Simulation summary

Formula; Symmetry; System; Functional; Remark; Result; expt.
Cd2KRbAs2; P4mm; neutral Rb on the K site, 24-atom supercell; HSE06; -; "computed widest gap near the Fermi level 0.811 eV; computed gap between filled and empty levels 0.811 eV"; -
ordered Ga0.75Al0.25N; Pmm2; substitutional Si impurity at the N site (next to 1 Al and 3 Ga), sublattice concentration 1/16; DSH; doubtful; computed widest gap near the Fermi level 1.423 eV; Ga0.75Al0.25N (alloy, P63mc): band gap = 3.95 eV (film, 106 nm, 300 K, spectroscopic ellipsometry)
Hg6BeTe7; R3; neutral vacant Te site (site 1 of 3), 28-atom supercell; HSE06; -; "computed widest gap near the Fermi level 1.178 eV; computed gap between filled and empty levels 1.178 eV"; -
BaNaBO3; C2/m; -; r2SCAN; -; "computed widest gap near the Fermi level 4.476 eV; computed gap between filled and empty levels 4.476 eV"; -
Mn3Rb2Se4; Ibam; neutral vacant Mn site (site 1 of 2), 36-atom supercell; HSE12s; not the ground state; "computed widest gap near the Fermi level 2.393 eV; computed gap between filled and empty levels 0.063 eV; net spin moment of the cell 53 μB; largest spin moment on one atom 4.619 μB"; -
Ti6Rb2O13; C2/m; -; HISS; -; "computed widest gap near the Fermi level 5.173 eV; computed gap between filled and empty levels 5.173 eV"; -
minium (Pb3O4); -; substitutional B impurity at the O site (site 1 of 2), sublattice concentration 1/16; DD-r²SCANH; -; "computed widest gap near the Fermi level 1.668 eV; computed gap between filled and empty levels 1.668 eV; net spin moment of the cell 1 μB; largest spin moment on one atom 0.251 μB"; undoped Pb3O4 (red lead, P42/mbc): band gap = 2.14 eV
LuSi2NbO8; I-4; neutral vacant Nb site, 48-atom supercell; HSE06; -; "computed widest gap near the Fermi level 1.768 eV; computed gap between filled and empty levels 0.000 eV; net spin moment of the cell 5 μB; largest spin moment on one atom 0.491 μB"; -
In2Ge2O7; Fd-3m; Si substituting for In, 1 in 8; PBEsol; -; "computed widest gap near the Fermi level 1.125 eV; computed gap between filled and empty levels 0.000 eV"; undoped In2Ge2O7 (C2/m): band gap = 4.43 eV
Au2K3RbP2; Pm; -; r²SCAN+D3(BJ); -; "computed widest gap near the Fermi level 1.110 eV; computed gap between filled and empty levels 1.110 eV"; -
BaB2GeO6; R-3; Ga substituting for Ge, 1 in 7; r2SCAN; -; "computed widest gap near the Fermi level 4.768 eV; computed gap between filled and empty levels 0.000 eV"; -
kesterite SnZnCu2Se4; -; -; HSE06; -; "computed widest gap near the Fermi level 0.785 eV; computed gap between filled and empty levels 0.785 eV"; band gap = 1.05 eV (kesterite, 300 K, direct)